DFT results

EAM (force field) run on TiTa4 in R-3m, -2.4% biaxial strain in the (0001) plane finished: strain energy per atom = 20.07 meV atom⁻¹, mean in-plane normal stress in the tension-positive convention = -7.586 GPa
GGA-PBEsol run on Al6P4AsSb in P3m1 finished: volume per atom = 22.1 A^3/atom
HSE run on PtHfSr2O6 in C2/m finished: calculated lowest direct bandgap = 3.535 eV
PET-MAD-S 1.6 (machine-learned potential) run on Ag2ZnSiSe4 in I-4 finished: enthalpy of formation = -0.47 eV atom⁻¹
EAM (force field) run on Mo3WZr2 in R-3m finished: volume per atom = 18.2 A^3/atom
r²SCAN run on Nb5TaAs2P4 in P1 finished: volume per atom = 16.5 A^3/atom
B1WC run on Zn2Mg2Na4Sb3As in Fmm2 (remark: doubtful: it includes the strain energy of another functional's geometry) finished: mixing energy relative to Na2MgZnAs2 and Na2MgZnSb2 in the P-4m2 structure = -2.160 meV atom⁻¹
GGA-PBEsol run on InSb-IV in Cmcm, uniaxial strain ε = -1.2% along [001] finished: volume per atom = 26.8 A^3/atom [experiment: unstrained InSb (F-43m): volume 33.98 Å³/atom (diffraction)]